Calculated properties

| crystal | space group | system | functional | remark | result | experimental value |
|---|---|---|---|---|---|---|
| hexagonal Ir$_{11}$Ni | P$\bar{6}$m2 | uniaxially strained by +1.2% along [1$\bar{1}$00] | optB88-vdW | - | density of states within about 0.4 eV of the Fermi energy 1.333 states/eV per atom | - |
| orthorhombic HfO$_6$SnTe$_2$Zr$_2$ | Fmm2 | - | DFT (PBEsol) | doubtful | density of states within about 0.4 eV of the Fermi energy 0.143 states/eV per atom | - |
| NaCl-type lanthanum arsenide | - | at p = 1 GPa | DFT (PBEsol) | - | average volume per atom 28.2 Å³ per atom | LaAs (Fm-3m) at ambient pressure: volume 29.09 Å³/atom (diffraction) |
| cubic LiPb$_2$Ru | Fm$\bar{3}$m | - | SevenNet-l3i5 (machine-learned potential) | - | aggregate compressional wave velocity V$_P$ 3.020 km s⁻¹; polycrystalline transverse sound velocity 0.838 km s⁻¹; elastic-constant Debye temperature T$_D$ 104.8 K | - |
| tetragonal ordered SrZr$_{0.5}$Hf$_{0.5}$O$_3$ | P4mm | - | DFT (PBEsol) | - | formation energy from the elements -3.40 eV/atom | - |
| rhombohedral tungsten disulfide | - | - | PET-OMAD-S+D3(BJ) (machine-learned potential) | without LO-TO splitting | top zone-centre optical mode 431 cm^-1 | WS2 (P63/mmc): highest zone-centre phonon 438 cm⁻¹ (at 300 K, by infrared reflectance, on a pressed pellet) |
| Mg2PI | P3m1 | - | DFT (PBE) | doubtful | directionally averaged hole effective mass (harmonic mean) 0.406 m0 | - |
| trigonal ordered In$_{0.5}$Al$_{0.5}$N | P3m1 | biaxial ε$_∥$ = +1%, (0001) plane | revPBE | - | average volume per atom 13.8 Å³ per atom | - |
| tetragonal AlAs$_2$Ga$_2$N | I$\bar{4}$m2 | - | TPSS | - | average volume per atom 18.7 Å³ per atom | - |
| tetragonal Bi$_4$Ge | I4/mmm | - | r2SCAN+D3(BJ) | - | density of states within about 0.2 eV of the Fermi energy 0.556 states/eV per atom | - |
| trigonal ordered CuIn$_{0.5}$Ga$_{0.5}$O$_2$ | P$\bar{3}$m1 | - | GW (G₀W₀@PBE) | - | calculated E$_{gap}$ 1.63 eV | - |
| LiTaO3 | C2/c | -3% biaxial strain in the (100) plane | DFT (PBE) | - | calculated lowest direct bandgap 4.113 eV | unstrained LiTaO3 (R3c): smallest direct gap 4.9 eV (298 K) |
| monoclinic Cl$_2$PtSb$_2$Zr | P2/m | - | optB88-vdW | - | calculated E$_{gap}$ 0.00 eV | - |
| rhombohedral In$_5$N$_6$Sc | R3 | in the In$_5$AlN$_6$ lattice | DFT (r2SCAN) | - | ⟨d$_{NN}$⟩ 2.101 angstrom; average distance from the Sc site to its 4 nearest neighbors 2.072 angstrom | - |
| tetragonal ordered HgS$_{0.5}$Te$_{0.5}$ | P$\bar{4}$m2 | biaxial ε$_∥$ = +1%, (001) plane | DFT (r2SCAN) | - | lattice strain Δd/d$_0$ of the (001) planes -1.482 % | - |
| Zn2SSe | P-4m2 | +1.5% biaxial strain in the (001) plane | CHGNet 0.3.0+D3(BJ) (machine-learned potential) | - | E$_{strain}$ 1.213 meV per atom; average in-plane stress (tensile positive) 0.751 GPa | - |
| cotunnite-type strontium hydride | Pnma | biaxial ε$_∥$ = -1.2%, (001) plane | WC | - | average volume per atom 14.0 Å³ per atom | unstrained SrH2 (Pnma): volume 14.93 Å³/atom (293 K, diffraction) |
| cubic CoCr$_2$Ga | Fm$\bar{3}$m | at p = 6 GPa | optB88-vdW | - | calculated E$_{gap}$ 0.00 eV | - |
| monoclinic Ge$_2$Si | C2/m | biaxial ε$_∥$ = +1%, (001) plane | DFT (PBEsol) | - | calculated E$_{gap}$ 0.28 eV | - |
| orthorhombic Co$_5$Ru$_3$ | Pmm2 | biaxial ε$_∥$ = +1.5%, (010) plane | MACE-MPA-0 (machine-learned potential) | - | average volume per atom 12.4 Å³ per atom | - |
| trigonal ordered Ga$_{0.5}$Al$_{0.5}$As | P3m1 | - | TASK | - | calculated lowest direct bandgap 1.791 eV | - |
| tetragonal BaBi$_2$Mn$_2$ | I4/mmm | biaxial ε$_∥$ = +2.4%, (100) plane | DFT (r2SCAN) | - | net magnetization 0.00 Bohr magnetons per atom | - |
| trigonal ordered WS$_{1.5}$Se$_{0.5}$ | P$\bar{3}$m1 | - | MACE-MPA-0+D3(BJ) (machine-learned potential) | - | average volume per atom 18.4 Å³ per atom | - |
| SrCd4S5 | R-3m | - | DFT (r2SCAN) | - | calculated lowest direct bandgap 1.378 eV | - |
| orthorhombic barium bromide | Pnma | at p = 8 GPa | DFT (PBEsol) | - | average volume per atom 27.1 Å³ per atom | BaBr2 (Pnma) at ambient pressure: volume 33.90 Å³/atom (diffraction) |
| TbNi4Si | #65 | - | DFT (PBE) | - | average volume per atom 13.7 Å³ per atom | - |
| tetragonal Al$_2$AsBi | P$\bar{4}$m2 | - | DFT (r2SCAN) | - | elastic stiffness c13 41.81 GPa; elastic stiffness c33 89.42 GPa; elastic stiffness c44 42.43 GPa; ν (Hill average) 0.255; aggregate compressional wave velocity V$_P$ 4.471 km s⁻¹; polycrystalline transverse sound velocity 2.565 km s⁻¹ | - |
| hexagonal GeHfRh | P$\bar{6}$2m | biaxial ε$_∥$ = -1.5%, (10$\bar{1}$0) plane | PET-OMat-S (machine-learned potential) | - | E$_{strain}$ 6.046 meV per atom; average in-plane stress (tensile positive) -4.114 GPa | - |
| tetragonal CS$_2$Ti$_2$ | I4/mmm | - | PBE+D3(BJ) | doubtful | density of states within about 0.2 eV of the Fermi energy 0.250 states/eV per atom | - |
| rhombohedral Al$_2$GaO$_6$Sc | R3 | biaxial ε$_∥$ = -1.5%, (0001) plane | PET-MAD-S 1.6+D3(BJ) (machine-learned potential) | - | average volume per atom 9.3 Å³ per atom | - |
| NaMoO2 | R-3m | +2.4% biaxial strain in the (0001) plane, other dimensions held | DFT (PBEsol) | - | calculated E$_{gap}$ 0.00 eV | - |
| rhombohedral magnesium germanium nitride | R3m | biaxial ε$_∥$ = -1.6%, (0001) plane | DFT (PBEsol) | - | average volume per atom 11.7 Å³ per atom | - |